Crystal & Space group & Case & Method & Remark & Result & measured \\
\hline
InSbSeTe2 & R3m & uniaxial strain ε = -0.75% along [1-100] & LDA & - & cell volume per atom 28.3 A^3/atom & - \\
lonsdaleite (carbon) & P63/mmc & - & GW (G0W0 from LDA) & - & calculated VBM–CBM gap 4.70 eV & C (diamond, Fd-3m): band gap 5.47 eV (undoped) \\
cubic perovskite potassium metatantalate & - & - & PBE & - & ω_max(Γ) of the simulation cell 854.4 cm⁻¹ & - \\
ordered Ba0.5Sr0.5TiO3 & P4/mmm & keeping the BaSrHf2O6 lattice & PBEsol & - & calculated VBM–CBM gap 1.52 eV & Ba0.5Sr0.5TiO3 (alloy, Pm-3m): optical gap 3.2 eV (film, spin-coated at 8000 rpm on Si(100), annealed 850 C, reflectance Tauc plot) \\
Si2CGe & P3m1 & - & PBEsol & - & a-axis lattice constant 3.421 Å; c-axis lattice parameter 11.82 Å; theoretical density 3.904 g/cm3; mean nearest-neighbour distance 2.055 Å & - \\
MgSnN2 & R3m & - & PBEsol & without LO-TO splitting & top zone-centre optical mode 663 cm⁻¹ & - \\
CrPtS4 & P2/m & uniaxial strain ε = -1.5% along [001] & rev-vdW-DF2 & - & a-axis lattice constant 5.033 Å; unit-cell parameter b 3.513 Å; c-axis lattice parameter 5.903 Å; theoretical density 5.973 g/cm3; mean nearest-neighbour distance 2.365 Å; shortest S nearest-neighbour distance 2.351 Å & - \\
ordered In0.5Al1.5O3 & R-3 & - & GW (G0W0 from PBE) & - & calculated Eg (direct) 6.224 eV & - \\
Tl3Mg & P63/mmc & +3% uniaxial strain along [11-20] & PBE & - & cell volume per atom 28.4 A^3/atom & - \\
ferroelectric lithium metaniobate & R3c & - & SevenNet-0+D3(BJ) (machine-learned potential) & - & bulk modulus B 104 GPa & bulk modulus 112 GPa \\
CuPt-ordered InP0.5As0.5 & - & ε_biax = +1.5% in the (0001) plane & PBEsol & doubtful: the gap is so narrow that the bands may be crossed or inverted & calculated VBM–CBM gap 0.02 eV & - \\
Sn2SbVO6 & Amm2 & - & rev-vdW-DF2 & - & theoretical density 5.254 g/cm3; mean nearest-neighbour distance 1.971 Å; a-axis lattice constant 6.313 Å; unit-cell parameter b 3.662 Å; c-axis lattice parameter 13.84 Å; V-site bond length averaged over the 4 nearest neighbours 1.807 Å & - \\
ordered PbS0.5Se0.5 & - & 2D sheet, in-plane εxx = εyy = +0.75% & PBEsol & doubtful & EA 3.21 eV & - \\
ordered KTa0.5Nb0.5O3 & P4/mmm & strained +1.8% in shear between [001] and [100] & PBE & doubtful: it includes the strain energy of another functional's geometry & elastic strain energy 1.459 meV per atom & - \\
SnZnO2 & P4mm & - & PBE+D3(BJ) & without LO-TO splitting & top zone-centre optical mode 518 cm⁻¹ & - \\
ordered In0.5Ga0.5Sb & P1 & Cm atomic arrangement with 58% mixed pairs & PBEsol & - & a-axis lattice constant 4.456 Å; unit-cell parameter b 7.724 Å; c-axis lattice parameter 7.768 Å; theoretical density 5.636 g/cm3; mean nearest-neighbour distance 2.693 Å & - \\
HfSi2C3 & I-4m2 & - & PET-OMat-S (machine-learned potential) & - & bulk modulus B 180 GPa & - \\
ZnGeN2 & Ima2 & at 20 GPa & vdW-DF-cx & - & density of states within about 0.2 eV of the Fermi energy 0.071 states/eV per atom & - \\
zinc-blende indium monobismuthide & - & ε_biax = +2% in the (110) plane & PBEsol & - & calculated VBM–CBM gap 0.00 eV & - \\
ordered Cd0.2Hg0.8S & I-4m2 & - & PW91 & - & ΔHf -0.41 eV atom⁻¹ & - \\
NaInB2C2 & P-3m1 & under 1.5 GPa pressure & LAK & - & calculated VBM–CBM gap 0.00 eV & - \\
ordered AlTe0.5Se0.5 & - & 2D sheet & r2SCAN & - & electron effective mass 0.43 m_0 & - \\
yttrium orthoniobate & P-4m2 & under 20 GPa pressure & LDA & - & cell volume per atom 10.2 A^3/atom & YNbO4 (C2/c) at ambient pressure: volume 12.36 Å³/atom (diffraction) \\
ordered Ta0.25Nb0.75As0.5P0.5 & Cm & ε_biax = +2% in the (001) plane & r2SCAN & - & cell volume per atom 17.1 A^3/atom & - \\